Calculated properties

At the DFT-HSE06 level, MoSiB₄ (#191) (using the MoAlB₄ cell parameters) shows a calculated band gap of 0.0 eV.
According to optB88-vdW, TlCdCsCl₆ (#149) ((0001) biaxial strain, ε = +0.75%) has a calculated band gap of 2.4 eV.
At the HSE12 level, L12 Ni3Sn (Pm-3m) (-1.5% biaxial strain in the (001) plane) shows a calculated band gap of 0.0 eV. In experiments on unstrained Ni3Sn (P63/mmc), the band gap is 0 eV (metallic, no gap).
According to DFT-HSE06, PbSi₅ (#12) ((001) biaxial strain, ε = +1.2%) has a calculated band gap of 0.6 eV.
According to HSE06+D3(BJ), ScV3O4Cl4 (Fmm2) has a calculated band gap of 2.5 eV.
According to MN12-SX, SbAlPAs (#115) has a calculated band gap of 0.0 eV.
At the optPBE-vdW level, AgLi₂SbS₄ (#121) shows a calculated band gap of 1.3 eV.
According to DFT-HSE06, Na2GaF5 (P4/mmm) has a calculated band gap of 7.4 eV.
According to r²SCAN+rVV10, Co₂LiP₂ (#139) has a calculated band gap of 0.0 eV.
At the HISS level, PdRa₂O₃ (#71) shows a calculated band gap of 2.4 eV.
According to DFT-HSE06, ordered MnS₀.₈Se₀.₂ (#8) (using the Cd₅S₄Se cell parameters) has a calculated band gap of 1.8 eV.
At the PBEsol+SOC level, VNiSb (F-43m) (at 2.5 GPa) shows a calculated band gap of 0.0 eV.
According to DFT-HSE06, Ga₂FeS₄ (#164) has a calculated band gap of 2.3 eV.
According to r²SCAN0, tetragonal perovskite HfSrO₃ has a calculated band gap of 6.8 eV. Experiment gives HfSrO3 (cubic perovskite, Pm-3m) a band gap of 6.1 eV.
According to DFT-r2SCAN, ordered Sn₀.₅Ge₀.₂₅Si₀.₂₅ (#5) (remark: doubtful: the gap is so narrow that the bands may be crossed or inverted) has a calculated band gap of 0.1 eV.
At the DFT-HSE06 level, Zn₂PdRu (#123) shows a calculated band gap of 0.0 eV.
At the DFT-PBEsol level, NbTaCa₂O₇ (#8) shows a calculated band gap of 4.2 eV.
At the HSE12 level, Hf2V2N3 (Imm2) shows a calculated band gap of 0.0 eV.
At the DFT (LDA) level, SnS₂ (#166) shows a calculated band gap of 0.7 eV. Experimentally, SnS2 (CdI2 type, berndtite, P-3m1) has a band gap of 2.2 eV.
At the DFT-HSE06 level, Na₂K₂OSe (#99) ((100) biaxial strain, ε = +1.6%) shows a calculated band gap of 2.6 eV.
According to HISS+SOC, AlTi₄SiC₂ (#187) has a calculated band gap of 0.0 eV.
According to DFT-HSE06, Sc2AlN3 (P21/m) has a calculated band gap of 1.5 eV.
According to mTASK, AlAgRb₂Br₆ (#225) (using the Rb₂AgAlCl₆ cell parameters) has a calculated band gap of 2.7 eV.
At the DFT (LDA) level, ordered Cd₀.₇₅Zn₀.₂₅Se₀.₇₅Te₀.₂₅ (#8) shows a calculated band gap of 0.2 eV.
According to DFT-HSE06, ordered Sc₀.₄Ga₀.₂Al₀.₄N (#119) (using the In₂GaAl₂N₅ cell parameters) has a calculated band gap of 3.6 eV.
According to DFT-HSE06, WVTiC3 (P-6) has a calculated band gap of 0.0 eV.
At the DFT-HSE06 level, CsK2LaI6 (R3) shows a calculated band gap of 4.8 eV.
According to DFT-HSE06, MgPb2SnSe2S2 (P2/m) has a calculated band gap of 0.2 eV.
At the PBEsol+D3 level, SNF (#114) shows a calculated band gap of 3.4 eV.
According to DFT-HSE06, Ba₄N₂Se (#63) has a calculated band gap of 1.0 eV.
According to PBEsol+DMFT, GaCo₂LiO₄ (#121) has a calculated band gap of 3.2 eV.
At the HSE12s level, Ag₂Cu₂MgSr (#164) (using the SrMgCu₂Zn₂ cell parameters) shows a calculated band gap of 0.0 eV.